First-principles data

PBE run on K2PtP2 (Cmcm, No. 63), compare: mixture finished: V_atom (PBE) = 27.28 Å³/atom, formation energy (DFT-PBE) = -0.556 eV atom⁻¹
PBE run on IrSbTe (P213), compare: elements finished: V_atom (PBE) = 22.73 Å³/atom, formation energy (DFT-PBE) = -0.389 eV atom⁻¹
PBE run on Sc4Ir7Si6 (Im-3m, No. 229), compare: elements finished: V_atom (PBE) = 15.40 Å³/atom, formation energy (DFT-PBE) = -1.047 eV atom⁻¹
PBE run on HoSeF (P4/nmm, No. 129), compare: structure (remark: 4f levels left out) finished: V_atom (PBE) = 17.66 Å³/atom, formation energy (DFT-PBE) = -2.843 eV atom⁻¹
PBE run on Na2S (Pnma, No. 62), compare: structure finished: V_atom (PBE) = 21.73 Å³/atom, formation energy (DFT-PBE) = -1.044 eV atom⁻¹; vs experiment: Na2S (Fm-3m): volume = 23.39 Å³/atom (diffraction), formation enthalpy = -372.4 kJ/mol (298 K)
PBE run on Tl2Cu2SnS4 (Ibam, No. 72), compare: mixture finished: V_atom (PBE) = 23.78 Å³/atom, formation energy (DFT-PBE) = -0.318 eV atom⁻¹; vs experiment: volume = 22.58 Å³/atom (175 K, diffraction)
PBE run on CrOCl (Pmmn, No. 59), compare: mixture finished: V_atom (PBE) = 18.30 Å³/atom, formation energy (DFT-PBE) = -1.600 eV atom⁻¹, maximum atomic magnetic moment (PBE) = 2.42 μB; vs experiment: formation enthalpy = -566.47 kJ/mol (298 K)
PBE run on NaW2O6 (P4/mmm), compare: elements finished: V_atom (PBE) = 12.82 Å³/atom, formation energy (DFT-PBE) = -2.174 eV atom⁻¹
PBE run on LuOCl (P4/nmm, No. 129), compare: structure finished: V_atom (PBE) = 19.67 Å³/atom, formation energy (DFT-PBE) = -2.968 eV atom⁻¹; vs experiment: LuOCl (phase not stated): formation enthalpy = -227 kcal/mol (298 K)